* Pb4MgS5 [R-3m], at 2 GPa: HISS volume 23.8 Å³/atom
* alpha-Bi$_2$SeO$_5$, biaxial ε$_∥$ = +4.5%, (001) plane: SevenNet-l3i5+D3(BJ) (machine-learned potential) volume 17.0 Å³/atom; vs expt.: unstrained Bi2SeO5 (Aem2): volume = 15.91 Å³/atom (293 K, diffraction)
* BaIn$_2$TeSe$_3$ [C2], biaxial ε$_∥$ = -2%, (100) plane: PBEsol lowest optical phonon at the zone centre (negative if imaginary) 28.18 cm⁻¹, mean electronic relative permittivity 7.752, long-wavelength refractive index (mean over directions) 2.784
* ZrNi2Cu3 [P6/mmm]: SOGGA density of states within about 0.2 eV of the Fermi level 0.568 states/eV per atom, Drude plasma energy (mean over directions) 4.228 eV, Drude plasma energy (in the basal plane) 3.422 eV, Drude plasma energy (along c) 5.497 eV, resistivity times mean free path, ρλ (mean over directions) 12.16 10⁻¹⁶ Ω m², resistivity times mean free path, ρλ (in the basal plane) 17.29 10⁻¹⁶ Ω m²
* InAl$_3$P$_2$Sb$_2$ [Cm], +2% biaxial strain in (001), no Poisson relaxation: HSE06 mean distance to the nearest neighbour 2.496 Å, shortest distance from Al to its first shell of neighbours 2.398 Å, longest distance from Al to its first shell of neighbours 2.710 Å
* CoCrF6 [R-3], on the lattice of CoWF6: PBEsol+DMFT largest lasting moment of a d shell in the paramagnet 3.876 μB, largest instantaneous moment of a d shell 3.892 μB
* TaMoCN [Imm2]: r²SCAN+rVV10 density of states within about 0.2 eV of the Fermi level 0.046 states/eV per atom
* ordered Ge$_{0.25}$Si$_{0.75}$ [Pmma], uniaxially strained by +1% along [100]: HSE06 computed smallest direct gap 1.059 eV
* CdSiP2 [I-42d], +1.5% uniaxial strain along [100], other dimensions held: N12 energy relative to the unstrained cell 1.630 meV/atom, uniaxial stress, positive in tension 1.945 GPa
* GaB$_3$P$_2$Sb$_2$ [Cmm2]: PET-OMAD-S (machine-learned potential) bulk modulus 105 GPa
* Ag3Ga [Pm-3m], -1.6% biaxial strain in the (111) plane: HSE06 density of states within about 0.2 eV of the Fermi level 0.274 states/eV per atom, mean Fermi velocity 12.93 10⁵ m/s, energy relative to the unstrained cell 4.913 meV/atom, mean in-plane stress, positive in tension -2.982 GPa
* BeCdSe$_2$ [Pmn2$_1$]: r²SCAN volume 22.3 Å³/atom
* WIr3 [Pm-3m]: PBEsol (remark: without LO-TO splitting) top optical phonon 168 cm-1
* Cu$_2$CdSiSSe$_3$ [Cm], uniaxially strained by +0.8% along [100]: HSE06 lattice constant a 8.075 Å, lattice constant b 8.050 Å, lattice constant c 6.703 Å, density 5.083 g/cm³, mean distance to the nearest neighbour 2.300 Å, shortest distance from Cd to its first shell of neighbours 2.597 Å
* PtPb2 [Fm-3m]: HSE12s+SOC density of states within about 0.2 eV of the Fermi level 0.421 states/eV per atom, mean Fermi velocity 8.931 10⁵ m/s
* KLiTa$_2$O$_6$ [Pmm2]: r²SCAN computed band gap 2.65 eV
* RbFeSe$_2$ [C2/c], biaxial ε$_∥$ = +0.8%, (010) plane: HSE06 lattice constant a 7.702 Å, lattice constant b 12.26 Å, lattice constant c 5.873 Å, density 3.883 g/cm³, mean distance to the nearest neighbour 2.704 Å, shortest distance from Fe to its first shell of neighbours 2.385 Å; vs expt.: RbFeSe2 (C2/c): a = 7.476, b = 12.1, c = 5.666 Å (295 K, powder X-ray diffraction, on the paper's own axes)
* ScYPt$_2$ [P4/mmm]: LDA+SOC density of states within about 0.2 eV of the Fermi level 0.645 states/eV per atom, mean Fermi velocity 5.632 10⁵ m/s
* LiZn2ScSe4 [I-42m]: HISS volume 24.3 Å³/atom
* La3ScO [Pm-3m]: PBEsol volume 25.6 Å³/atom
* Ti3GaN2 [P63/mmc]: PBEsol bulk modulus 196 GPa
* Ge$_2$CN$_4$ [Aea2], lattice parameters set to Si$_2$CN$_4$ values: r²SCAN (remark: without LO-TO splitting) top optical phonon 2256 cm-1
* LaRhGa [C2/m]: PBEsol energy of formation -0.75 eV/atom
* MgCd$_2$ZnSSe$_3$ [Pm]: PBEsol lowest optical phonon at the zone centre (negative if imaginary) 31.29 cm⁻¹
* HfAuPtZn [F$\bar{4}$3m]: r²SCAN+SOC density of states within about 0.2 eV of the Fermi level 0.447 states/eV per atom, mean Fermi velocity 7.080 10⁵ m/s
* Ba3SrBi2O [Immm]: r²SCAN energy of formation -1.72 eV/atom
* LiSi$_2$P$_3$ [Imm2]: SevenNet-l3i5 (machine-learned potential) (remark: without LO-TO splitting) top optical phonon 489 cm-1
* MoB$_2$ [Pmmn]: PBEsol energy of formation -0.38 eV/atom; vs expt.: MoB2 (hexagonal, P6/mmm): formation enthalpy = -96.3 kJ/mol (298 K)
* GaPO$_4$ [I$\bar{4}$], uniaxially strained by +1.5% along [110]: HSE06+BSE binding energy of the lowest direct exciton 1.411 eV, energy of the lowest bright exciton 6.111 eV, refractive index at 589 nm with excitons 1.605; vs expt.: unstrained GaPO4 (quartz type, P3121): refractive index = 1.603 (at 589 nm)
* MgGa$_2$SiO$_6$ [R3]: HSE06+BSE refractive index at 589 nm with excitons 1.929
* Sc4B2SbTe [P-6m2]: HSE06 (remark: doubtful: it includes the strain energy of another functional's geometry) energy of formation -0.60 eV/atom
* BaSbAuTe$_3$ [P2$_1$/m]: r²SCAN mean electron mass 0.24 m_e